Computed values

Compound & Space group & Case & experiment & Theory & Remark & Result \\
\hline
orthorhombic Fe$_{2}$SiP & Pmc2$_{1}$, orthorhombic & in the ferromagnetic phase & - & DFT-PBE & - & V/N 11.5 Å³/atom \\
Hf2ZrCN2 & C2/m & Immm order & - & DFT-PBE & - & electronic density of states near the Fermi level (within about 0.4 eV) 0.270 states/eV per atom; energy relative to the C2 ordering 1.145 meV atom⁻¹ \\
ZnHgSTe & R3m & - & - & Stillinger-Weber (force field) & - & VRH shear modulus G 23.78 GPa; aggregate Young's modulus Y (VRH) 63.55 GPa; elastic stiffness coefficient c$_{11}$ 99.62 GPa; elastic stiffness coefficient c$_{12}$ 49.74 GPa; elastic stiffness coefficient c$_{13}$ 45.19 GPa; elastic stiffness coefficient c$_{33}$ 102.1 GPa \\
ThNi2P2 & P4/nmm & +2.25% biaxial strain in the (100) plane & unstrained ThNi2P2 (P4/nmm): a = 4.085, c = 9.08 Å (Guinier X-ray powder diffraction) & DFT-r2SCAN & - & c-axis length 9.158 angstrom; ρ$_{calc}$ 8.845 g cm⁻³; ⟨d$_{NN}$⟩ 2.441 angstrom; distance from phosphorus to the closest atom in its first coordination shell 2.265 angstrom; distance from P to its farthest first-shell neighbor 2.405 angstrom; perpendicular strain ε$_{⊥}$ along the (100) normal -2.196 % \\
tetragonal Bi$_{2}$FeAlO$_{6}$ & P4/mmm, tetragonal & under 8 GPa pressure & - & DFT-PBE & - & V/N 10.7 Å³/atom \\
tetragonal Pb$_{2}$HfTaO$_{6}$ & P4/mmm, tetragonal & - & - & revPBE & - & V/N 14.3 Å³/atom \\
rhombohedral Li$_{2}$NbSbO$_{6}$ & R3, rhombohedral & same cell size and shape as Li$_{2}$NbBiO$_{6}$ & - & DFT-PBE & - & calculated E$_{g}$ (direct) 2.780 eV \\
Pt2Al3 & P-3m1 & at 12 GPa & - & DFT-PBE & - & V/N 15.2 Å³/atom \\
SmNi₂Si₃ & P6/mmm & - & - & DFT-PBE & - & electronic density of states near the Fermi level (within about 0.2 eV) 1.591 states/eV per atom; spin polarization near the Fermi level 78.10 %; largest on-site spin moment 5.475 Bohr magnetons \\
monoclinic CdHg$_{4}$ZnTe$_{6}$ & Cm, monoclinic & - & - & PET-OMat-S (machine-learned potential) & - & VRH shear modulus G 14.81 GPa; aggregate Young's modulus Y (VRH) 38.76 GPa; ν$_{VRH}$ 0.309; polycrystalline longitudinal elastic wave velocity v$_{l}$ 2.805 km/s; speed of sound (shear waves, polycrystal) 1.475 km/s; θ$_{D}$^el 149.4 K \\
tetragonal TiTaCo$_{6}$ & P4/mmm, tetragonal & - & - & DFT (LDA) & - & V/N 11.0 Å³/atom \\
cubic BP & - & - & Poisson's ratio 0.19, microindentation hardness 37 GPa (sphalerite, low-temperature form), Debye temperature 950 K (calorimetric, T→0 limit from published cryogenic heat capacities) & r2SCAN+D3(BJ) & - & ν$_{VRH}$ 0.120; Vickers hardness predicted by an empirical model 26.67 GPa; polycrystalline longitudinal elastic wave velocity v$_{l}$ 11.66 km/s; speed of sound (shear waves, polycrystal) 7.667 km/s; θ$_{D}$^el 1106 K \\
tetragonal Ni$_{2}$CuZn$_{3}$ & P4/mmm, tetragonal & -2% (110) biaxial strain & - & DFT-PBEsol & - & a 2.672 angstrom; c-axis length 9.708 angstrom; ρ$_{calc}$ 9.044 g cm⁻³; ⟨d$_{NN}$⟩ 2.446 angstrom; distance from copper to the closest atom in its first coordination shell 2.510 angstrom; distance from Cu to its farthest first-shell neighbor 2.672 angstrom \\
cubic CuRuRhNi & F-43m, cubic & - & - & DFT-PBEsol & doubtful & electronic density of states near the Fermi level (within about 0.2 eV) 1.089 states/eV per atom \\
trigonal MgCdZn$_{2}$S$_{4}$ & P3m1, trigonal & +2% (0001) biaxial strain & - & PBEsol+D3(BJ) & - & calculated band-gap energy 1.53 eV \\
cubic VPtSi & F-43m, cubic & - & - & DFT (LDA) & - & electronic density of states near the Fermi level (within about 0.2 eV) 0.925 states/eV per atom; Fermi velocity averaged over the Fermi surface 1.677 10⁵ m/s; spin polarization near the Fermi level 82.77 %; largest on-site spin moment 0.860 Bohr magnetons \\
trigonal GeBi$_{2}$Sb$_{2}$Te$_{7}$ & P-3m1, trigonal & - & - & rev-vdW-DF2 & - & heat of formation -0.16 eV/atom \\
rhombohedral Sn$_{3}$Si$_{7}$ & R3m, rhombohedral & -0.8% (0001) biaxial strain & - & DFT-PBEsol & - & V/N 23.8 Å³/atom \\
Sr2ZrRuO6 & P4/mmm & - & - & DFT-r2SCAN & - & magnetic moment 0.22 μ_B/atom \\
Pb$_{2}$SSe & - & atomically thin sheet, +0.5% in-plane biaxial strain & - & DFT-PBEsol & doubtful & valence band maximum below the vacuum level 4.39 eV \\
TiSiO4 & P2 & - & - & SevenNet-0 (machine-learned potential) & - & V/N 17.0 Å³/atom \\
CdSnSe2 & P-6m2 & - & - & MACE-MPA-0 (machine-learned potential) & without LO-TO splitting & top zone-centre optical mode 139 cm-1 \\
rhombohedral LuV & R-3m, rhombohedral & same cell size and shape as ScV & - & DFT-PBEsol & doubtful & Fermi-level density of states 1.325 states/eV per atom; Fermi velocity averaged over the Fermi surface 3.817 10⁵ m/s \\
rhombohedral LiAgTaNbO$_{6}$ & R3, rhombohedral & same cell size and shape as NaLiTaNbO$_{6}$ & - & DFT-PBEsol & doubtful & hole effective mass (harmonic mean over directions) 1.918 m_e \\